Computed values

Calculations on pyrite iron(II) disulfide with PBE0 yield a compression modulus of 132 GPa. Experimentally, it has a bulk modulus of 147.4 GPa (pyrite, isotropic polycrystalline average).

With LAK, we obtain for zirconium silicon sulfide (P4/nmm, tetragonal) a compression modulus of 123 GPa. In experiments on it, the bulk modulus is 141 GPa (tetragonal PbFCl-type, high-pressure synchrotron XRD).

Calculations on In$_2$Au (Fm$\bar{3}$m, cubic) with optB88-vdW yield a compression modulus of 53 GPa.

With LDA, we obtain for Cu6Sn5 (C2/c) a compression modulus of 107 GPa. When it is measured, the bulk modulus is 84.4 GPa (ultrasonic pulse-echo).

With PBE+U, we obtain for delta-molybdenum mononitride (P6$_3$mc, hexagonal) a compression modulus of 211 GPa. In experiments on it, the bulk modulus is 360 GPa (polycrystal, ultrasonic velocities).

Calculations on Cr3Si (Pm-3n) with LAK yield a compression modulus of 105 GPa.

With PBEsol, Reuss's bound at 300 K, on the crystal relaxed again in that, we obtain for 211 MAX phase AlTa$_2$C a compression modulus of 198 GPa. In the lab, it shows a bulk modulus of 251 GPa (by compression in a diamond-anvil cell).

With r²SCAN+rVV10, Reuss's bound, as under hydrostatic pressure, we obtain for dicalcium nitride (R$\bar{3}$m, rhombohedral) a compression modulus of 35 GPa. In the lab, Ca2N (R-3m) shows a bulk modulus of 48.9 GPa (powder, synchrotron XRD in a diamond anvil cell without pressure medium).

Calculations on hcp erbium with r²SCANh yield a compression modulus of 45 GPa. Experiment gives it a bulk modulus of 44 GPa (293 K, adiabatic).

Calculations on Cu3SbSe4 (I-42m) with revPBE yield a compression modulus of 52 GPa.

Calculations on fcc strontium with vdW-DF3-opt2 yield a compression modulus of 13 GPa. Measurements on it find a bulk modulus of 11.8 GPa (isothermal).

Calculations on skutterudite iridium triarsenide with vdW-DF3-opt2 yield a compression modulus of 133 GPa. In the lab, IrAs3 (Im-3) shows a bulk modulus of 150 GPa (skutterudite).

With PBE+D3, we obtain for cobalt disulfide (Pa$\bar{3}$, cubic) a compression modulus of 124 GPa. As measured, it has a bulk modulus of 118.3 GPa (cattierite, single crystal, isothermal, linear P-V fit to 3.6 GPa, static compression).

Calculations on rock-salt barium oxide (Fm$\bar{3}$m, cubic) (at the r2SCAN geometry) with AFQMC, under hydrostatic pressure (remark: in a supercell of 8 atoms, carried to the infinite crystal by the RPA) yield a compression modulus of 78 GPa. Measurements on it find a bulk modulus of 69 GPa (NaCl type, mean cation polyhedral modulus, equals crystal's by symmetry).

Calculations on cubic Laves phase V$_2$Hf with r²SCAN0 yield a compression modulus of 119 GPa. Experimentally, V2Hf (Fd-3m) has a bulk modulus of 117 GPa (sound velocity).

With PBE+D3, we obtain for potassium magnesium carbonate (R$\bar{3}$m, rhombohedral) a compression modulus of 59 GPa. Experiment gives it a bulk modulus of 57 GPa (single crystal, synchrotron single-crystal XRD in a diamond-anvil cell).

Calculations on filled skutterudite Fe$_4$LaSb$_{12}$ with rev-vdW-DF2 yield a compression modulus of 90 GPa. As measured, it has a bulk modulus of 88.9 GPa (polycrystal, experimental value quoted from Recknagel et al.).

Calculations on BaCrO4 (Pnma) with vdW-DF3-opt2 yield a compression modulus of 55 GPa. In the lab, it shows a bulk modulus of 53.3 GPa (powder, synchrotron X-ray diffraction in a diamond-anvil cell with helium).

With optB88-vdW, we obtain for Sn$_4$Ni$_3$ (C2/m, monoclinic) a compression modulus of 97 GPa.

Calculations on B2 MgY (Pm$\bar{3}$m, cubic) with RPBE yield a compression modulus of 40 GPa. Experiment gives it a bulk modulus of 42 GPa (Voigt average from measured stiffnesses).

Calculations on tetragonal trinickel phosphide with BEEF-vdW yield a compression modulus of 189 GPa. In experiments on Ni3P (I-4), the bulk modulus is 195 GPa (schreibersite, 298 K, isothermal, third-order Birch-Murnaghan fit, powder and single-crystal data, synchrotron XRD compression).

With r²SCAN+D3, we obtain for cubic hafnium(IV) nitride a compression modulus of 232 GPa. Experiment gives Hf3N4 (I-43d) a bulk modulus of 227 GPa (powder, compression measurements).

With LDA, we obtain for FeCr2O4 (Fd-3m) a compression modulus of 213 GPa. In experiments on it, the bulk modulus is 203.3 GPa (chromite, spinel, single crystal, 298 K, adiabatic).

Calculations on post-perovskite PtCaO$_3$ with PBE0 yield a compression modulus of 171 GPa.